Calculated properties

orthorhombic MgSnN2, (100) surface, thickness t = 14.8 Å by HISS -> theoretical direct band gap 1.888 eV; vs measured: bulk MgSnN2 (alloy, Fm-3m): band gap 2.3 eV
La3Pd (space group Cmcm, no. 63), neutral La-site vacancy (14-fold site), 24 atoms per supercell by r2SCAN meta-GGA -> density of states within about 0.4 eV of the Fermi energy 1.267 states/eV per atom
CsGaS3 (space group P21/c), Ge substituting for Ga, 1 in 8 by GW (G₀W₀@r2SCAN) -> theoretical electronic gap between occupied and empty levels 1.830 eV
ScInW2O8 (space group P-3m1) by DFT (PBEsol) -> elastic constant C13 18.52 GPa, elastic constant C33 37.29 GPa, elastic constant C44 12.40 GPa, Hill-averaged Poisson ratio 0.297
MgLa2Zn4In3 (space group C222, no. 21), Cd on the In site (4-fold site), 1 in every 9 substituted by r2SCAN+SOC -> energy of substitution 0.6 eV
ZnAlSbTe (space group R3m) by DFT (PBEsol) -> formation enthalpy -0.3 eV per atom
AgSnSiGeTe4 (space group P2/m) by r2SCAN meta-GGA -> lattice parameter along the a axis 7.269 angstrom, unit-cell parameter b 4.207 angstrom, unit-cell edge length c 7.369 angstrom, density 6.538 g/cc, average distance from each atom to its closest neighbor 2.932 angstrom, average distance between Ge and its 6 nearest neighbours 2.982 angstrom
ScNi2Ge2 (space group I4/mmm, no. 139) by r2SCAN meta-GGA -> average volume per atom 15 Å3/atom